Calculated properties

tetragonal LaYAl2O6 in I-42m, no. 121, biaxial ε∥ = -1.5%, (001) plane by r2SCAN (remark: doubtful) -> hole effective mass (harmonic mean over directions) 1.462 mₑ
orthorhombic Au3Ag3Sn2 in Pmm2, no. 25, lattice parameters set to Ni3Ag3Sn2 values by PBEsol -> density of states within about 0.2 eV of the Fermi energy 0.240 states/eV per atom
rhombohedral Ga4AlAs5 in R3m, no. 160 by PET-MAD-S 1.6 (machine-learned potential) -> lowest q = 0 optical phonon frequency ν_opt (minus sign if imaginary) 44.23 cm^-1
tetragonal Fe2CoMn in P4/mmm, no. 123 by revTPSS (remark: doubtful: it includes the strain energy of another functional's geometry) -> heat of formation 0.03 eV atom⁻¹
rhombohedral Zn5SSe4 in R3m, no. 160 by r2SCAN -> hole effective mass (harmonic mean over directions) 0.319 mₑ
cubic potassium hydride in Fm-3m, no. 225 by GW (G0W0@PBE) -> calculated direct band gap 6.111 eV
bcc molybdenum, under an applied pressure of 5 GPa by PBEsol -> cell volume per atom 15.1 Å³ per atom; vs observed: Mo (Im-3m) at ambient pressure: volume 15.57 Å³/atom (diffraction)
cristobalite-type BPO4 in I-4 by LDA -> cell volume per atom 10.3 Å³ per atom; vs observed: volume 10.38 Å³/atom (diffraction)
Tl2Ba2CuO6 in I4/mmm, -0.5% uniaxial strain along [001] by PBEsol -> cell volume per atom 15.6 Å³ per atom; vs observed: unstrained Tl2Ba2CuO6 (Cmce): volume 15.87 Å³/atom (diffraction)
orthorhombic Co3NiSi8 in Cmmm, no. 65 by GFN1-xTB (tight binding) -> cell volume per atom 13.9 Å³ per atom
monoclinic ZrPtP2Cl2 in P2/m, no. 10 by LAK (remark: doubtful: it includes the strain energy of another functional's geometry) -> heat of formation -0.63 eV atom⁻¹
Mg2ZnO3 in P-3m1, -2% biaxial strain in the (0001) plane by PET-OMat-S (machine-learned potential) -> cell volume per atom 9.5 Å³ per atom